TlP5 (Pmc21): calculated and measured properties

Volume
- calculated, r2SCAN meta-GGA: 23.77 Å³/atom
- lab: 22.60 Å³/atom (diffraction)